{"formula": "K1 Li1 O1", "sg": "Cmce", "xc": "r²SCAN+rVV10", "shear modulus μ [GPa]": 21, "elastic modulus (E) [GPa]": 54}
{"formula": "P1 Pt5 Sn1", "sg": "P4/mmm", "xc": "r2SCAN", "calculated bandgap [eV]": 0.00}
{"formula": "SrAg2GeS4", "sg": "P3221", "case": "(10-10) surface", "xc": "r²SCAN+rVV10", "surface formation energy [J/m²]": 0.53}
{"formula": "La1 Na1 O7 Sb2", "sg": "Imma", "case": "(031) face", "xc": "r2SCAN", "surface formation energy [J/m²]": 1.42}
{"formula": "B14 Ba1 Ge4 K2 N14", "sg": "P1", "xc": "r2SCAN", "heat of formation [eV per atom]": -1.15}
{"formula": "Al1 O6 Sc3", "sg": "R3̄", "case": "neutral point defect V_O", "xc": "r2SCAN", "change in net magnetic moment per vacancy [μB]": 0.00}
{"formula": "La1 Nb1 O4", "sg": "P2/c", "xc": "HSE06", "calculated bandgap [eV]": 4.94, "measured": "La1 Nb1 O4 (monoclinic fergusonite, C2/c): band gap = 4.35 eV (powder, UV-vis diffuse reflectance)"}
{"formula": "K1 O3 W1", "sg": "Pm3̄m", "xc": "r²SCAN+U", "density ρ [g/cc]": 7.39, "decomposition energy (negative if stable) [meV/atom]": 20, "DOS at the Fermi level [per eV per atom]": 0.19}
{"formula": "Co2 Na1 Si4", "sg": "R3̄m", "xc": "r2SCAN", "V/N [A^3/atom]": 16.1}
{"formula": "ordered NiGa₀.₅Al₀.₅", "sg": "Fm3̄m", "case": "(110) face, sites: 2", "xc": "RPA, on RPBE's structures", "RPA adsorption energy of CO [eV]": -0.79}
{"formula": "Zr3Ti2Si3", "sg": "Pnma", "case": "(011) surface", "xc": "r2SCAN", "WF [eV]": 3.86}
{"formula": "C9 Zr10", "sg": "C2/c", "xc": "r2SCAN", "shear modulus μ [GPa]": 158, "elastic modulus (E) [GPa]": 377}